Computed values

Task: estimate the GGA-PBE result for MgRuP2 [R3m].
Answer: average DOS within approximately ±0.2 eV of the Fermi level 0.873 states/eV per atom and avg. Fermi velocity vF 3.356 10⁵ m/s

Q: What does BLYP give for K2PbCuBr6 [Fm-3m] (remark: doubtful)?
A: The average DOS within approximately ±0.2 eV of the Fermi level is 0.219 states/eV per atom.

Q: What does GGA-PBEsol give for TaSi3C3Sn [P3m1]?
A: The average DOS within approximately ±0.2 eV of the Fermi level is 0.501 states/eV per atom.

Q: What does GGA-PBE give for NiAl3 [I4/mmm]?
A: The average DOS within approximately ±0.2 eV of the Fermi level is 0.506 states/eV per atom, the avg. Fermi velocity vF is 6.760 10⁵ m/s, the direction-averaged ωp is 7.239 eV, the ωp (basal plane) is 7.344 eV, the ħω_p,c is 7.025 eV and the directionally averaged resistivity–mean free path product is 7.282 10⁻¹⁶ Ω m².

Task: estimate the WC result for RuIr [R-3m].
Answer: average DOS within approximately ±0.2 eV of the Fermi level 0.906 states/eV per atom and avg. Fermi velocity vF 6.982 10⁵ m/s

Q: What does GGA-PBEsol give for Pd2Ni2GeSi3 [Pm]?
A: The average DOS within approximately ±0.2 eV of the Fermi level is 0.298 states/eV per atom.

Q: What does WC give for TiP-type ZrAs?
A: The average DOS within approximately ±0.2 eV of the Fermi level is 0.307 states/eV per atom, the isotropic shear modulus μ (Hill approximation) is 71.72 GPa, the isotropic Young's modulus in the Voigt–Reuss–Hill (VRH) scheme is 182.0 GPa, the elastic stiffness coefficient c11 is 190.5 GPa, the elastic stiffness coefficient c12 is 90.02 GPa and the elastic stiffness coefficient c13 is 101.8 GPa.

Q: What does RPBE give for Ta2AsP [Imm2] (-3% biaxial strain in the (001) plane)?
A: The average DOS within approximately ±0.2 eV of the Fermi level is 0.125 states/eV per atom.

Q: What does TPSS give for ScNbMo2Fe2 [Imm2] (+0.5% uniaxial strain along [010])?
A: The average DOS within approximately ±0.2 eV of the Fermi level is 0.994 states/eV per atom.

Task: estimate the GGA-PBEsol result for tetragonal perovskite SrRuO3 [I4/mcm] (-2.4% biaxial strain in the (100) plane, other dimensions held).
Answer: average DOS within approximately ±0.2 eV of the Fermi level 0.561 states/eV per atom, spin polarization around the Fermi energy -17.75 % and largest local magnetic moment (spin contribution) 1.089 Bohr magnetons
In the lab, unstrained SrRuO3 (Pnma) shows an ordered moment of 1.4 μB (for Ru, neutron powder diffraction).

Q: What does GGA-PBE give for A15 Cr3Ge?
A: The average DOS within approximately ±0.2 eV of the Fermi level is 0.784 states/eV per atom.

Q: What does DFT-LDA give for InBAsP [Pmm2] (remark: doubtful)?
A: The average DOS within approximately ±0.2 eV of the Fermi level is 0.093 states/eV per atom.